DFT results

When Ba2Nb2O7 (C2/m) is calculated with r²SCAN, the cell volume per atom is 20.4 Å³/atom.

We ran r²SCAN+D3(BJ) on CP2V2 (C2/m) and found that its cell volume per atom is 11.3 Å³/atom.

We ran PBEsol on ZrTiPd2Si4 (P4mm) and found that its cell volume per atom is 15.1 Å³/atom.

We ran rev-vdW-DF2 on ordered Hf0.5Zr0.5S2 (P2/m) (-1.6% (001) biaxial strain) and found that its cell volume per atom is 21.7 Å³/atom.

When wurtzite indium(III) arsenide (-4.5% (0001) biaxial strain) is calculated with PET-OMAD-S (machine-learned potential), the cell volume per atom is 26.5 Å³/atom. Experimentally, unstrained InAs (F-43m) has a volume of 27.79 Å³/atom (diffraction).

When Ge8Pb3Sn (Pmm2) (under an applied pressure of 0.5 GPa) is calculated with HSE06, the cell volume per atom is 27.9 Å³/atom.

We ran PET-OMat-S (machine-learned potential) on Ba2CdMgSe6Zn2 (C2/m) and found that its cell volume per atom is 27.1 Å³/atom.

We ran r²SCAN on CoNiZn2 (P4/mmm) and found that its cell volume per atom is 11.4 Å³/atom.

We ran r²SCAN on AgF2K (P6_3/mmc) (+1.5% (11-20) biaxial strain) and found that its cell volume per atom is 16.6 Å³/atom.

We ran SOGGA on ordered Sn0.25Si0.25Ge0.5 (Fmm2) and found that its cell volume per atom is 25.9 Å³/atom.

We ran r²SCAN0 on magnesium boron nitride (P4/mmm) and found that its cell volume per atom is 10.5 Å³/atom. When Mg3BN3 (P63/mmc) is measured, the volume is 12.46 Å³/atom (diffraction).

We ran OFR2 on AgCoCuTi (P4mm) and found that its cell volume per atom is 13.5 Å³/atom.

We ran optB86b-vdW on AlMoTaTi3 (I4/mmm) and found that its cell volume per atom is 16.4 Å³/atom.

We ran PET-OMAD-S (machine-learned potential) on TaVSn2 (I4mm) and found that its cell volume per atom is 20.5 Å³/atom.

We ran PET-MAD-S 1.6 (machine-learned potential) on CaFI (P4/nmm) and found that its cell volume per atom is 24.8 Å³/atom.

When Al2InP2Sb (P3m1) (+3.6% (0001) biaxial strain) is calculated with PBEsol, the cell volume per atom is 25.8 Å³/atom.

We ran PBEsol on Cu2MgSeSnTe3 (Cm) and found that its cell volume per atom is 27.8 Å³/atom.

We ran r²SCAN on Ge2MgSe2Te (Immm) and found that its cell volume per atom is 23.5 Å³/atom.

When Al2IrNb (P4/mmm) is calculated with PET-OMAD-S (machine-learned potential), the cell volume per atom is 14.9 Å³/atom.

We ran MS-PBEl on B2CaCo3 (P6/mmm) and found that its cell volume per atom is 10.7 Å³/atom.

When ordered PbGe0.5Sn0.5 (Pmm2) is calculated with LDA, the cell volume per atom is 32.2 Å³/atom.

When AuAlSe2 (P42/m) is calculated with LDA, the cell volume per atom is 25.7 Å³/atom.

When Cu2Ga2Ge (P-3m1) is calculated with r²SCAN+D3(BJ)-ATM, the cell volume per atom is 15.3 Å³/atom.

When Ga4N3P (P3m1) is calculated with MS1, the cell volume per atom is 13.4 Å³/atom.

When LuSbSe (I4/mmm) is calculated with rev-vdW-DF2, the cell volume per atom is 24.8 Å³/atom.

We ran r²SCAN on Cd3ZnSe4 (Amm2) and found that its cell volume per atom is 27.2 Å³/atom.

When CdO6PtSn2 (Cmmm) (ε_[001] = +0.75%, uniaxial) is calculated with PBEsol, the cell volume per atom is 12.6 Å³/atom.

We ran vdW-DF-cx on rock-salt PbSe (Fm-3m) (+0.5% biaxial strain in the (110) plane) and found that its cell volume per atom is 29.6 Å³/atom. When unstrained PbSe (Fm-3m) is measured, the volume is 28.71 Å³/atom (diffraction).

We ran PBEsol on ordered Ba0.25Ca0.75Se (P4/mmm) and found that its cell volume per atom is 28.2 Å³/atom.

When Mg4SbAs7 (P1) is calculated with MS2, the cell volume per atom is 27.8 Å³/atom.

When NbTa2C2 (R-3m) is calculated with SG4, the cell volume per atom is 12.6 Å³/atom.

When antiperovskite AlCTi3 (+1.2% (001) biaxial strain) is calculated with HSE03, the cell volume per atom is 14.6 Å³/atom.